Computed values

RbLiGeF6 (P312), (11-20) surface, 10.4 Å film by r2SCAN+D3(BJ) -> computed band gap 4.12 eV
Ru6Al5P (Immm) by SevenNet-l3i5 (machine-learned potential) (remark: without LO-TO splitting) -> highest-frequency Γ mode without LO–TO splitting 329 cm⁻¹
Mg8Pd2Sn3 (Cmmm) by HSE06 hybrid DFT (remark: doubtful: it includes the strain energy of another functional's geometry) -> formation energy from the elements -0.33 eV/atom
TiMnS4 (P2/m), atomically thin sheet, 2 layers thick by DFT-LDA -> work function 6.09 eV
OsO2Cl2 (I4/mmm), atomically thin sheet, 2 layers thick by r2SCAN+D3(BJ) -> mean nearest-neighbour distance 2.035 Å, separation of the outermost nuclei along the surface normal 11.69 Å, mean interlayer d-spacing 7.061 Å
TiSn4S8Se2 (C2/m), sheet, 1 layer by TM -> conduction band minimum below the vacuum level 5.69 eV
CdMo23Ir8 (I-4m2) by r2SCAN meta-GGA -> DOS within ~0.4 eV of EF 0.926 states/eV per atom
In6N4PAs (P3m1), neutral P-on-In antisite (site 2 of 6), cell size N_atoms = 36 by GGA-PBEsol -> computed energy of the lowest unoccupied state relative to the highest occupied state 0.000 eV
Pd2Au8Ag (C2/m), (100) surface, slab thickness = 14.0 Å by GGA-PBEsol -> work function 4.96 eV
ordered HfS0.5Se1.5, Se-site Sb (site 1 of 3) in a sheet, substitution level 1/18 by DFT-LDA -> work function 5.84 eV
sodalite-type Mg4P6N12S, Mg-site Ag, 25% Ag doping by v2-sregTM -> cell spin magnetic moment 0.973 μ_B, max. atomic spin moment ms 0.264 μ_B
Ti2NbAl9 (I4/mmm), Ti-site Sc, substitution level 1/8 by GGA-PBEsol (remark: doubtful: it relaxed to a cell whose proportions differ from the given one's by over 8%) -> DOS within ~0.4 eV of EF 0.374 states/eV per atom
IrAg2CuAl4 (P3m1), (11-20) surface, slab thickness = 10.5 Å by r2SCAN+SOC (remark: doubtful: the cells may differ in a second way, such as a distortion that only some of them made, so their differences needn't come from the stated change) -> work function 4.59 eV
Ti5VC3N3 (Pm), N-site O (next to 5 Ti and 1 V), substitution level 1/6 by GGA-PBEsol -> substitution energy E_sub -1.89 eV
Mn4SnO8 (C2/m), neutral Mn vacancy defect (4-fold site), 26 atoms per supercell, pure elements as reference by r2SCAN meta-GGA (remark: not the ground state) -> formation energy 5.95 eV
Cu4AlInS6 (Cm) by HSE06 hybrid DFT -> mean atomic volume 19.3 Å^3/atom
In3Al4As5Sb2 (Cm), In-site Cd (site 2 of 3), substitution level 1/9 by r2SCAN meta-GGA -> computed largest eigenvalue gap in the neighborhood of the Fermi level 0.603 eV, computed energy of the lowest unoccupied state relative to the highest occupied state 0.000 eV
Rh2In2Sn (P4/mbm), (100) surface, slab thickness = 10.6 Å by DFT-LDA -> computed band gap 0.00 eV
CaH2F4 (Fddd), (010) surface, 7.5 Å film by DFT-LDA -> ionization potential (IP) 8.70 eV
LiCaGaF6 (P312), (11-20) surface, slab thickness = 7.6 Å by r2SCAN-L -> ionization potential (IP) 8.42 eV
FeCoAl2, (110) film, about 8 Å thick, with Ir for the outermost Co by r2SCAN meta-GGA (remark: doubtful) -> work function 4.86 eV
YSc4 (I4/m), (110) surface, slab thickness = 10.4 Å by HSE06 hybrid DFT -> work function 3.07 eV
Cd2Zn3S2Se3 (Imm2), (100) surface, 6.0 Å film by HSE06 hybrid DFT -> mean nearest-neighbour distance 2.426 Å, slab thickness between the outermost nuclei 4.632 Å, minimum interatomic distance 2.313 Å
B-type Lu2O3, neutral Li interstitial defect, cell size N_atoms = 30 by OFR2 -> computed largest eigenvalue gap in the neighborhood of the Fermi level 3.751 eV, computed energy of the lowest unoccupied state relative to the highest occupied state 0.000 eV [measured: undoped Lu2O3 (Ia-3): band gap = 5.79 eV (optical spectra)]
InGa5S6 (P3m1), Pb substituting for In, 1 in 4 by DFT-LDA (remark: doubtful: the moment doesn't fit the electron count, so bands are partly filled on this k-mesh) -> cell spin magnetic moment 0.556 μ_B, max. atomic spin moment ms 0.093 μ_B
Ge9Si2C (P3m1), neutral Ge vacancy (site 7 of 9), 48-atom cell, from the pure elements by PET-MAD-S 1.6 (machine-learned potential) -> formation energy 2.23 eV
Ti2GaC MAX phase (P63/mmc), (10-10) surface, 7.9 Å film by r2SCAN meta-GGA -> mean nearest-neighbour distance 2.231 Å, slab thickness between the outermost nuclei 6.790 Å, minimum interatomic distance 2.036 Å
AuAg4In7 (Amm2), neutral In vacancy defect (6-fold site), 24 atoms per supercell, pure elements as reference by PET-MAD-S 1.6 (machine-learned potential) -> formation energy 0.73 eV
B20 RuSi, Si-site Cl, substitution level 1/16 by PET-OMAD-S+D3(BJ) (machine-learned potential) -> substitution energy E_sub 3.77 eV
SnPtO4, neutral O vacancy (next to 2 Pt and 1 Sn) in a sheet, 36-atom cell by HSE06 hybrid DFT (remark: doubtful) -> conduction band minimum below the vacuum level 5.57 eV
AsSeCl (P21/m) by rev-vdW-DF2 -> average electron effective mass 0.29 mₑ
ZnHfN2 (R-3m), (11-20) surface, slab thickness = 9.9 Å by LAK -> ionization potential (IP) 4.53 eV